| formula | symmetry | system | theory | average volume per atom [Å³ per atom] | observed |
|---|---|---|---|---|---|
| NiAs-type MoN | P63/mmc | at 1.5 gigapascals | PET-OMat-S (machine-learned potential) | 10.0 | MoN (P63mc) at ambient pressure: volume 10.01 Å³/atom (diffraction) |